Crystal & Symmetry & experiment & Theory & Result \\
\hline
Y2GaAl & Fm-3m & - & MACE-MPA-0 (machine-learned potential) & isotropic shear modulus μ (Hill approximation) 32.28 GPa; Hill-averaged Young's modulus 83.00 GPa; elastic stiffness c11 90.23 GPa; elastic stiffness c12 51.67 GPa; elastic stiffness c44 45.59 GPa; polycrystalline Poisson's ratio ν (Hill average) 0.286 \\
SrCu2SiS4 & I-42m & SrCu2SiS4 (P3121): band gap 3.04 eV (powder, 295 K, diffuse reflectance) & HISS & computed band gap 3.08 eV \\
rhombohedral gallium nitride (GaN) & R3m & GaN (hexagonal, P63mc): refractive index 2.4; GaN (wurtzite, P63mc): electronic permittivity 5.4 & N12 & direction-averaged optical dielectric constant 5.640; mean long-wavelength refractive index 2.375; double refraction (n$_e$ − n$_o$) 0.018 \\
Ag2ZnGa2 & P-3m1 & - & HSE06 hybrid DFT & computed band gap 0.00 eV \\